Calculated properties

ordered CdS0.5Te0.5 [R3m], in the Hg2STe lattice by PBEsol -> mean distance to the nearest neighbour 2.616 Å, mean distance from the Cd site to its 4 nearest neighbours 2.695 Å
Sn3Ge4Si5 [P3m1] by GFN1-xTB (tight binding) -> lowest optical phonon at the zone centre (negative if imaginary) 21.97 cm⁻¹
ordered Cd0.5Mg0.5BrI [Pmm2] by HSE06@PBE -> computed smallest direct gap 3.334 eV
2H-tungsten disulfide by GFN1-xTB (tight binding) (remark: doubtful: it relaxed to a cell whose proportions differ from the given one's by over 8%) -> elastic constant C33 81.85 GPa, elastic constant C44 12.39 GPa, Poisson's ratio (Hill average) 0.256
NiPtF6 [R-3], (0001) biaxial strain, ε = -0.75% by LDA -> net magnetic moment 0.25 μB per atom [expt.: unstrained NiPtF6 (LiSbF6 type, R-3): saturation moment per atom 0.136 μB (4.2 K, magnetization vs 1/H)]
ordered Ge0.25Si0.75 [Cm], +2% strain along [001], no Poisson relaxation by vdW-DF-cx -> computed band gap 0.31 eV
SnReSe4 [P-6m2], sheared by +3.6% between the [11-20] and [1-100] axes by optB88-vdW -> computed band gap 0.00 eV
PbAl2ZrO6 [P4/mmm] by PBEsol -> volume 10.1 Å³ per atom
FeCo9 [P-6m2] by revPBE (remark: doubtful: it includes the strain energy of another functional's geometry) -> formation energy 0.03 eV per atom
Cd3HgZn2Te6 [P3m1], at a pressure of 4.5 GPa by SCAN -> computed band gap 0.63 eV
ordered PtP1.75Sb0.25 [R3] by MACE-MPA-0 (machine-learned potential) -> bulk modulus 172 GPa
AlH3 [R-3c] by GW (G₀W₀@PBE) -> computed smallest direct gap 4.340 eV [expt.: optical gap 3.72 eV (powder, UV-vis diffuse reflectance absorption edge)]
ordered Ba0.5Sr0.5ZrO3 [Fm-3m] by LAK (remark: doubtful: it includes the strain energy of another functional's geometry) -> formation energy -3.63 eV per atom
ordered Si0.5Ge0.5 [Pmm2], (001) biaxial strain, ε = +1.5% by GFN1-xTB (tight binding) -> energy relative to the unstrained cell 3.654 meV/atom, mean in-plane stress, positive in tension 1.655 GPa
TiVO4 [I-4m2] by PBE (remark: without LO-TO splitting) -> highest zone-center phonon frequency 593 cm⁻¹
ordered AlTe0.5Se0.25S0.25 [P3m1] by MACE-MPA-0+D3(BJ) (machine-learned potential) -> volume 26.4 Å³ per atom
WC-type niobium nitride, (0001) biaxial strain, ε_∥ = -2.4%, ε_⊥ = 0 by PBE -> density of states within about 0.2 eV of the Fermi level 0.104 states/eV per atom, energy relative to the unstrained cell 32.74 meV/atom, mean in-plane stress, positive in tension -20.78 GPa
ordered Ta2.5Nb0.5CN2 [Cm], -1.5% [001] uniaxial strain by r²SCAN -> longest distance from Ta to its first shell of neighbours 2.200 Å, mean transverse strain 0.391 %
ZrSiC2 [P63mc], (0001) biaxial strain, ε = -2% by optB88-vdW -> volume 13.0 Å³ per atom
hexagonal FeGe [P6/mmm] by r²SCAN -> net magnetic moment 1.09 μB per atom [expt.: FeGe (cubic B20, P213): saturation moment per atom 0.5 μB]
ZrSSe [P3m1] by LDA -> formation energy -1.51 eV per atom
tetragonal Ruddlesden-Popper Sr3Hf2O7 by CHGNet 0.3.0 (machine-learned potential) -> volume 15.0 Å³ per atom
SiO2 [P6222], -3.6% uniaxial strain along [1-100] by non-SCC DFTB (tight binding) -> volume 12.8 Å³ per atom [expt.: unstrained SiO2 (P6222): volume 13.23 Å³/atom (diffraction)]
wurtzite cadmium sulphide [P63mc], (0001) biaxial strain, ε = +1.5% by PBE -> lowest optical phonon at the zone centre (negative if imaginary) 44.26 cm⁻¹